PET-OMat-S (machine-learned potential) predicts that rhombohedral CuSnNS (space group R-3m, no. 166) has a cell volume per atom of 15.4 Å^3/atom.
rev-vdW-DF2 predicts that rhombohedral phosphorus (space group R-3m, no. 166) (starting from the C2/m structure) has a cell volume per atom of 18.1 Å^3/atom. When P (Cmce) is measured, the volume is 19.03 Å³/atom (293 K, diffraction).
r²SCAN predicts that AuAg2Sn4 (space group C2/m) has a cell volume per atom of 23.4 Å^3/atom.
rVV10 predicts that monoclinic Nb2SnSe6 (space group C2/m, no. 12) has a cell volume per atom of 24.8 Å^3/atom.
HSE06 predicts that Ti3NbSiC2 (space group Cmcm) has a cell volume per atom of 12.7 Å^3/atom.
MACE-MPA-0 (machine-learned potential) gives monoclinic TiTaO4 (space group P2/c, no. 13) a cell volume per atom of 11.4 Å^3/atom.
SevenNet-0 (machine-learned potential) gives orthorhombic Cu3InSn3Bi (space group Pmm2, no. 25) a cell volume per atom of 23.2 Å^3/atom.
PET-OMat-S (machine-learned potential) predicts that Hf2Si (space group I4/mcm) (-3% uniaxial strain along [100]) has a cell volume per atom of 18.5 Å^3/atom.
HSE06 gives monoclinic Sc4Te3S4 (space group C2/m, no. 12) a cell volume per atom of 23.6 Å^3/atom.
WC gives cubic CoCuAs (space group F-43m, no. 216) a cell volume per atom of 13.9 Å^3/atom.
r²SCAN predicts that tetragonal CaP2S4 (space group I4/m, no. 87) has a cell volume per atom of 24.1 Å^3/atom.
r²SCAN gives monoclinic RuTeSe (space group P2/m, no. 10) a cell volume per atom of 21.0 Å^3/atom.